DFT results

Cu3Zn2Ga in Cmmm by DFT-r2SCAN => electrons per atom (filled shells, Cu 3d) 9.8, band centre from the Fermi level (filled shells, Cu 3d) -3.71 eV, electrons per atom (filled shells, Zn 3d) 10, band centre from the Fermi level (filled shells, Zn 3d) -7.93 eV, electrons per atom (filled shells, Ga 4s) 1.3, band centre from the Fermi level (filled shells, Ga 4s) -7.42 eV
AgCoF4 in P21/c by r2SCAN+U => electron mass (normal to the bc plane) 3.3 m_e, electron mass (along b) 5.1 m_e, electron mass (along c) 37 m_e
C16H13ClN2S in P-1 by DFT-r2SCAN => r2SCAN gap without the coupling 1.85 eV
CaPt4Ge12 in Im-3 by DFT-r2SCAN => volume 19.1 Å³ per atom
Rb2MgH4 in Pnma by DFT-r2SCAN => electron effective mass 0.82 electron masses
PaMo5O16 in P2 by r2SCAN+U shifted to the HSE06 gap => calculated onset above band gap 0.15 eV, onset of direct absorption at 10 per μm 2.08 eV, efficiency of an ideal solar cell 0.5 μm thick by direct absorption 23.4 %
Pb3O5 in Cmce by r2SCAN shifted to the HSE06 gap => calculated onset above band gap 0.27 eV, onset of direct absorption at 10 per μm 2.48 eV, direct absorption at 589 nm 0.046 per μm, efficiency of an ideal solar cell 0.5 μm thick by direct absorption 15.9 %
BaPb2Te3 in Immm by r2SCAN shifted to the HSE06 gap + SOC => calculated onset above band gap 0.16 eV, onset of direct absorption at 10 per μm 1.56 eV, direct absorption at 589 nm 51 per μm, efficiency of an ideal solar cell 0.5 μm thick by direct absorption 26.5 %
Sr2NiF6 in P42/mnm by r2SCAN+U => mean Bader charge (Sr) 1.72 e, mean Bader charge (Ni) 1.51 e, mean Bader charge (F) -0.82 e
Y6IrAg5 in Cmmm by DFT-r2SCAN => unscreened plasma energy of free electrons 4.07 eV, least unscreened plasma energy over polarisations 3.74 eV, lowest plasmon 11.57 eV, plasmonic quality −ε1/ε2 at 633 nm 0.37, sunlight absorbed by an opaque piece 40 %, daylight through a 10 nm film 49 %
BaAu2GaSn in P4/nmm by DFT-r2SCAN => states at the Fermi level per eV per atom of its element (Ba 5d) 0.66, states at the Fermi level per eV per atom of its element (Au 5d) 0.11, states at the Fermi level per eV per atom of its element (Ga 4s) 0.068, states at the Fermi level per eV per atom of its element (Ga 4p) 0.92, states at the Fermi level per eV per atom of its element (Sn 5s) 0.090, states at the Fermi level per eV per atom of its element (Sn 5p) 0.43
C12H8IN3 in P-1 by r2SCAN+rVV10 => bulk over shear modulus 2.59, longitudinal sound speed 3.16 km/s, transverse sound speed 1.59 km/s, mean sound speed 1.79 km/s, Debye temperature 240 K, minimum lattice thermal conductivity 0.72 W/(m K)
WTe2 in P-6m2 by r2SCAN+rVV10 => mean Bader basin volume (W) 16.8 Å³, mean Bader basin volume (Te) 34.0 Å³
LaNiPdSn2 in P4/nmm by DFT-r2SCAN => permittivity at 633 nm (ε1) -2.8, permittivity at 633 nm (ε2) 14
CaCu4Si2 in Cmmm by DFT-r2SCAN => electrons per atom (filled shells, Cu 3d) 9.7, band centre from the Fermi level (filled shells, Cu 3d) -3.39 eV, electrons per atom (filled shells, Si 3p) 3.6, band centre from the Fermi level (filled shells, Si 3p) -3.44 eV
PdAg2F in P4/mmm by DFT-r2SCAN => mean Bader basin volume (Pd) 16.5 Å³, mean Bader basin volume (Ag) 15.5 Å³, mean Bader basin volume (F) 10.8 Å³
Ni6O7 in P-1 by r2SCAN+U => elastic constant (C11) 307 GPa, elastic constant (C12) 126 GPa, elastic constant (C13) 111 GPa, elastic constant (C22) 327 GPa, elastic constant (C23) 105 GPa, elastic constant (C33) 280 GPa
SrBr2 in P4/n by r2SCAN+rVV10 => nearest neighbours (Sr–Br) 3.09 Å
AcPa3O8 in R-3m by DFT-r2SCAN => magnetisation 0.14 T, spin polarisation at Fermi level 100 %
HfPSe in Immm by DFT-r2SCAN => electrons per atom (filled shells, Hf 5d) 2.9, electrons per atom (filled shells, P 3p) 3.6, band centre from the Fermi level (filled shells, P 3p) -3.10 eV, electrons per atom (filled shells, Se 4p) 4.4, band centre from the Fermi level (filled shells, Se 4p) -3.15 eV
LaScSi in I4/mmm by DFT-r2SCAN => shear modulus 43.1 GPa, Young's modulus 106 GPa, Poisson ratio 0.23, density 4.56 g/cm³, hydrostatic bulk modulus 65.0 GPa, universal anisotropy index 0.24
BiSb7Te12 in C2/m by r2SCAN+rVV10 => electron mass within layers 0.13 m_e, electron density of states mass 0.37 m_e, effective density of conduction states at 300 K 5.7e+18 per cm³, distance to the next conduction band 0.09 eV, hole mass 0.13 m_e, hole mass within layers 0.10 m_e
SrNiReO6 in C2 by r2SCAN+U => electron mass (at 3° from [101]) 2.8 m_e, electron mass (along b) 4.7 m_e, electron mass (at 2° from [10−1]) 14 m_e
HfZr2NbO in P4/mmm by DFT-r2SCAN => absorption of a small sphere in water (400 to 700 nm) 15 μm²/μm³, absorption of a small sphere in water (700 to 1350 nm) 4.2 μm²/μm³
Pr3(BO3)2Cl3 in P63/m by DFT-r2SCAN => distance to the next valence band 0.00 eV
KDyS2 in R-3m by r2SCAN+rVV10 => electron effective mass 0.54 electron masses
C8H10Br2MnN4O2 in C2/c by r2SCAN+rVV10 => quadrupole coupling size (O) 9.14 MHz, highest NQR line (O) 2.50 MHz, field gradient Vzz (Br) 9.76 ×10²¹ V/m², field gradient's asymmetry (Br) 0.47, quadrupole coupling size (Br) 72.9 MHz, highest NQR line (Br) 37.7 MHz
Tm2Co2Al in Immm by DFT-r2SCAN => nearest neighbours (Co–Co) 2.27 Å, nearest neighbours (Co–Al) 2.54 Å, nearest neighbours (Tm–Co) 2.86 Å
Ti2NiPtAl2 in P-6m2 by DFT-r2SCAN => mean Bader charge (Ti) 1.23 e, mean Bader charge (Ni) -1.89 e, mean Bader charge (Pt) -3.30 e, mean Bader charge (Al) 1.36 e
RbEuIrH6 in F-43m by DFT-r2SCAN => nearest neighbours (Ir–H) 1.68 Å, nearest neighbours (Eu–H) 2.80 Å, nearest neighbours (Rb–H) 2.80 Å
CaCrF5 in C2/c by r2SCAN+U => volume 14.1 Å³ per atom; vs lab value: volume 14.11 Å³/atom (diffraction)
Ca2Ir5InB2 in P4/mbm by DFT-r2SCAN => mean Bader basin volume (Ca) 11.1 Å³, mean Bader basin volume (Ir) 19.4 Å³, mean Bader basin volume (In) 15.0 Å³, mean Bader basin volume (B) 6.7 Å³